Calculated properties

Crystal  Symmetry  System  Method  Remark  Result  experiment
hexagonal VB₂  -  external pressure of 5 GPa  r²SCAN  -  resistivity ρ at 300 K 7.5 uOhm cm  VB2 (AlB2 type, P6/mmm) at ambient pressure: resistivity 16 μΩ cm (293 K)
TaWGe4  P4/mmm  on the lattice of TaWSi4  GGA-PBEsol  -  electronic density of states near the Fermi level (within about 0.2 eV) 0.236 states/eV per atom; Drude ħω_p (rms average over x, y and z) 4.212 eV; in-plane Drude plasma frequency 4.806 eV; intraband plasma frequency ω_p (E ∥ c) 2.648 eV; orientationally averaged ρλ figure of merit 19.15 10⁻¹⁶ Ω m²; ρλ perpendicular to the c-axis 14.85 10⁻¹⁶ Ω m²  -
half-Heusler TiNiSi  -  uniaxial strain ∥ [001]: -1.2%  GGA-PBEsol  without LO-TO splitting  top zone-centre optical mode 359 cm^-1  -
ε-TaN  #189  external pressure of 3 GPa  r²SCAN  -  resistivity ρ at 300 K 10.9 uOhm cm  TaN (ε, P-62m) at ambient pressure: resistivity 128 μΩ cm
TiTaN  #156  -  DFT-LDA  -  computed E_g 0.00 eV  -
ordered Sc₀.₅In₀.₅N  #160  -  PET-MAD-S 1.6 (machine-learned potential)  -  C44 39.07 GPa; Voigt-Reuss-Hill Poisson ratio ν_VRH 0.340; isotropic aggregate V_P 6.217 km/s; isotropic aggregate V_S 3.062 km/s; Debye temperature from elastic constants 414.3 K  -
zincblende BP  #216  -  GLLB-SC  -  computed E_g 1.82 eV  band gap 1.97 eV (zinc blende, single crystal, 298 K, indirect, electroluminescence)
HAlO2  Pmn21  -  DFT-LDA  -  volume 6.8 Å³ per atom  volume 7.05 Å³/atom (diffraction)
RuIr  P-6m2  -  PET-OMAD-S (machine-learned potential)  -  G_VRH 194.7 GPa; Hill-averaged Young's modulus 493.2 GPa; C11 638.9 GPa; C12 187.5 GPa; C13 217.4 GPa; C33 652.3 GPa  -
InAuAgSn  #156  -  r²SCAN  -  E_f -0.11 eV per atom  -
rocksalt RbI  #225  -  GGA-PBEsol  -  volume 48.6 Å³ per atom  volume 49.21 Å³/atom (diffraction)
ordered AlAs₀.₇₅Sb₀.₂₅  #156  -  GGA-PBEsol  -  E_f -0.32 eV per atom  -
ordered Na₁.₇₅Li₀.₂₅S  #215  -  r²SCAN  doubtful  harmonic mean of the directional hole effective masses 1.077 m_0  -
SnSiGe2  P-4m2  -  PET-OMAD-S (machine-learned potential)  -  volume 24.6 Å³ per atom  -
Mo₂NP  #187  -  DFT-LDA  -  E_f -0.63 eV per atom  -
ZrPtGe  #216  -  GGA-PBEsol  without LO-TO splitting  top zone-centre optical mode 213 cm^-1  -